Simulation summary

VBa2S4 in P2_1/m by r2SCAN+rVV10 => E_form -1.91 eV per atom
BaSI in Immm by r2SCAN+rVV10 => E_form -1.87 eV per atom
alpha-quartz BeF2 in P3121 by r2SCAN => E_form -3.50 eV per atom [expt.: formation enthalpy -1027 kJ/mol (298 K, Kubaschewski thermochemical tables)]
BiLa3O7 in Cmcm by r2SCAN+rVV10 => E_form -2.98 eV per atom